Calculated properties

We ran PET-OMAD-S+D3(BJ) (machine-learned potential) on Ti4AlN3 MAX phase (+2% equibiaxial strain in (0001)) and found that its average volume per atom is 11.0 Å3/atom. Experiment gives unstrained Ti4AlN3 (P63/mmc) a volume of 11.33 Å³/atom (diffraction).
When Cu2InAlO4 in P-3m1 is calculated with SevenNet-0 (machine-learned potential), the elastic tensor component C44 is 17.09 GPa.
We ran PBEsol on ZrMoMn2Ru4 in No. 166 (-1.5% equibiaxial strain in (0001)) and found that its εzz (z normal to the (0001) plane) is 1.238 %.
We ran PBEsol on Al4P2AsSb in No. 8 and found that its lowest Γ-point phonon frequency excluding acoustic modes (imaginary reported as negative) is 61.36 cm^-1.
When Ta3Nb3CN2 in No. 156 (-1.5% equibiaxial strain in (0001)) is calculated with MACE-MPA-0 (machine-learned potential), the average volume per atom is 13.3 Å3/atom.
When MoVS4 in No. 164 is calculated with PBE, the net magnetization is 0.14 μB/atom.
When ZrSnS2Se2 in Pm is calculated with SCAN, the average DOS within approximately ±0.2 eV of the Fermi level is 0.101 states/eV per atom.
We ran r2SCAN on TiAl2 in No. 225 (with the lattice vectors of PtAl2) and found that its lowest Γ-point phonon frequency excluding acoustic modes (imaginary reported as negative) is 299.9 cm^-1.
When an atomically thin sheet of cadmium iodide (CdI2) is calculated with HSE06@PBE, the calculated smallest direct gap is 3.620 eV.
We ran PBEsol on Pb2CoZnO4 in No. 123 and found that its average volume per atom is 14.7 Å3/atom.
When Mg2YNi9 in R-3m is calculated with PBE, the net magnetization is 0.00 μB/atom.
When copper indium diselenide (CuInSe2) in No. 43 is calculated with PBE, the calculated Eg is 0.00 eV. In the lab, CuInSe2 (I-42d) shows a band gap of 1.06 eV.
We ran PBEsol on Mg5ZnS6 in P4/mmm and found that its formation energy is -1.33 eV/atom.
We ran PBEsol on Ni4SiGe3 in No. 6 (+1% equibiaxial strain in (100)) and found that its average DOS within approximately ±0.2 eV of the Fermi level is 0.286 states/eV per atom and its ⟨σ∥⟩ (tension positive) is 2.193 GPa.
When InPtZn in Imma (+2.4% uniaxial strain along [001]) is calculated with r2SCAN, the average DOS within approximately ±0.2 eV of the Fermi level is 0.280 states/eV per atom.
When CSi5N8 in No. 82 (uniaxially strained by -1.5% along [001]) is calculated with PBEsol, the average electron effective mass is 0.55 mₑ.
When PdCo2RuGe2 in No. 187 is calculated with PBE, the net magnetization is 0.29 μB/atom.
When AuSbSSe in No. 160 is calculated with PBE (remark: doubtful: it includes the strain energy of another functional's geometry), the formation energy is -0.09 eV/atom.
We ran HSE03 on alpha-aluminum arsenate (+3% (0001) biaxial strain, out-of-plane dimension fixed) and found that its calculated smallest direct gap is 5.374 eV.
We ran PBE on TiTa in No. 65 (-0.5% equibiaxial strain in (010)) and found that its a is 3.269 Å, its lattice parameter b is 4.666 Å, its c is 4.613 Å, its density is 10.80 g/cm³, its mean NN distance is 2.827 Å and its shortest Ti–neighbor distance in the first coordination shell is 2.827 Å.
When nickel monosilicide (NiSi) in No. 59 (uniaxially strained by -0.75% along [100]) is calculated with r2SCAN, the lowest Γ-point phonon frequency excluding acoustic modes (imaginary reported as negative) is 180.1 cm^-1.
We ran SevenNet-0 (machine-learned potential) on ZrTaN2 in No. 187 and found that its formation energy is -1.24 eV/atom.
We ran optB88-vdW on K2Li8TaNbO10 in P1 (+1.6% biaxial strain in the (010) plane) and found that its directional harmonic mean hole mass ⟨1/mh*⟩⁻¹ is 2.391 mₑ.
When HAlO2 in No. 205 is calculated with PBEsol, the average volume per atom is 6.8 Å3/atom. Experimentally, HAlO2 (Pnma) has a volume of 7.38 Å³/atom (diffraction).